Simulation summary

1. B2 FeAl: DFT (r2SCAN) density of states within about 0.4 eV of the Fermi level 1.026 states/eV per atom, spin polarisation near the Fermi level -79.30 %, largest spin moment on one atom 0.835 μB; vs measured: ordered moment = 0 μB (for Fe)
2. TiCo2Al5 in I4/mmm, neutral Al vacancy (13-fold site), 32-atom cell: DFT (r2SCAN) density of states within about 0.4 eV of the Fermi level 0.524 states/eV per atom
3. Pt2Al3 in P-3m1, no. 164, Zn(Pt) center, 3.57% Zn: HSE12s density of states within about 0.4 eV of the Fermi level 0.146 states/eV per atom
4. FeCoNi4S8 in I-4m2, no. 119: DFT (PBEsol) density of states within about 0.4 eV of the Fermi level 0.508 states/eV per atom
5. B2 RuAl in Pm-3m, W substituting for Al, 1 in 16: MS-B86bl density of states within about 0.4 eV of the Fermi level 0.689 states/eV per atom
6. ordered Mg2.5Zn0.5Ag in Pbam, no. 55, Ni(Zn) center, 1 in 4: DFT (PBEsol) density of states within about 0.4 eV of the Fermi level 0.319 states/eV per atom
7. Ti2Sn in P63/mmc, no. 194, Li(Sn) center, 1 in 12: HISS density of states within about 0.4 eV of the Fermi level 0.388 states/eV per atom
8. ScHf2Zr4Ti in P4/mmm, no. 123, Ti(Sc) (q = 0) center, 32-atom cell: hybrid DFT (HSE06) density of states within about 0.4 eV of the Fermi level 1.123 states/eV per atom
9. La2ScPdO6 in C2/m, neutral H interstitial, 30-atom cell: HSE03 (remark: doubtful: the average over energy may be far from the value at the Fermi level itself, and can even change the other way) density of states within about 0.4 eV of the Fermi level 0.163 states/eV per atom
10. Pt5Au in P4/mmm, no. 123, Ni(Pt) center (site 3 of 3), 10% Ni: DFT (r2SCAN) density of states within about 0.4 eV of the Fermi level 1.093 states/eV per atom, spin polarisation near the Fermi level -15.93 %, net spin moment of the cell 2.443 μB, largest spin moment on one atom 1.045 μB
11. RhNiP in P31m, no. 157, Se(P) center (3-fold site), 1 in 9: HISS density of states within about 0.4 eV of the Fermi level 0.207 states/eV per atom
12. Ti3GaCN in P-3m1, no. 164: DFT (LDA) density of states within about 0.4 eV of the Fermi level 0.409 states/eV per atom
13. HfAuAl in P31m, no. 157: HSE12s density of states within about 0.4 eV of the Fermi level 0.328 states/eV per atom
14. CoNiIn6 in Pmn21, no. 31: DFT (r2SCAN) (remark: doubtful: the average over energy may be far from the value at the Fermi level itself, and can even change the other way) density of states within about 0.4 eV of the Fermi level 0.447 states/eV per atom
15. Zr2Ni2P3 in P-1, no. 2: r2SCAN+rVV10 density of states within about 0.4 eV of the Fermi level 0.420 states/eV per atom
16. WNi2Si3 in Pmc21: hybrid DFT (HSE06) density of states within about 0.4 eV of the Fermi level 0.159 states/eV per atom
17. SnGe4Si in P1, no. 1, Ge(Si) (q = 0) center (next to 2 Ge and 2 Sn), 24-atom cell: DFT (LDA) density of states within about 0.4 eV of the Fermi level 0.066 states/eV per atom
18. Ti2TaW2N5 in P3m1, no. 156: r2SCAN+D3(BJ) density of states within about 0.4 eV of the Fermi level 0.412 states/eV per atom
19. Ti5Si3 in P63/mcm, no. 193, Ag(Ti) center (8-fold site), 1 in 30: optPBE-vdW density of states within about 0.4 eV of the Fermi level 0.748 states/eV per atom
20. InCu3O2 in Ibam: DFT (PBEsol) density of states within about 0.4 eV of the Fermi level 0.154 states/eV per atom
21. Au7Ag5 in C2/m, no. 12, v(Ag) (q = 0) center (next to 2 Ag and 10 Au), 36-atom cell: r2SCAN+SOC density of states within about 0.4 eV of the Fermi level 0.263 states/eV per atom
22. NiSi in Pmmn, no. 59, Pd(Ni) center, 1 in 16: DFT (r2SCAN) density of states within about 0.4 eV of the Fermi level 0.264 states/eV per atom
23. ordered Sc4.5Al1.5N in P-3m1, no. 164, Fe(Al) center (site 2 of 2), 1 in 6: DFT (PBEsol) density of states within about 0.4 eV of the Fermi level 0.794 states/eV per atom, spin polarisation near the Fermi level -8.93 %, net spin moment of the cell 1.721 μB, largest spin moment on one atom 2.582 μB
24. Ca2TiPd3Sb4 in C222, P substituting for Sb (site 1 of 3), 1 in 12: AM05 density of states within about 0.4 eV of the Fermi level 0.494 states/eV per atom
25. D022 NbAl3, Co(Nb) center, 1 in 9: SCAN+rVV10 density of states within about 0.4 eV of the Fermi level 0.203 states/eV per atom
26. SrMgInAl2 in Imm2, no. 44, O(i) (q = 0) center, 25-atom cell: hybrid DFT (HSE06) density of states within about 0.4 eV of the Fermi level 0.229 states/eV per atom
27. Sc8C3Se4O in R-3m, no. 166: optB88-vdW density of states within about 0.4 eV of the Fermi level 0.299 states/eV per atom
28. PuGa2 in Fd-3m, no. 227: DFT (LDA) density of states within about 0.4 eV of the Fermi level 1.786 states/eV per atom, spin polarisation near the Fermi level 74.02 %, largest spin moment on one atom 5.025 μB
29. UBi in Fm-3m, no. 225: hybrid DFT (HSE06) density of states within about 0.4 eV of the Fermi level 0.205 states/eV per atom, spin polarisation near the Fermi level 71.52 %, largest spin moment on one atom 2.828 μB; vs measured: ordered moment = 3 μB (for U)
30. LaPt2Zn2 in P2/m: DFT (PBEsol) density of states within about 0.4 eV of the Fermi level 0.475 states/eV per atom
31. TaWMoCo9 in R3m, no. 160, Zr(Ta) center, 1 in 4: hybrid DFT (HSE06) density of states within about 0.4 eV of the Fermi level 0.403 states/eV per atom
32. Fe6BGe2 in P-62m, Sb substituting for Ge, 1 in 6: N12 density of states within about 0.4 eV of the Fermi level 0.813 states/eV per atom, spin polarisation near the Fermi level -55.17 %, net spin moment of the cell 36.93 μB, largest spin moment on one atom 2.219 μB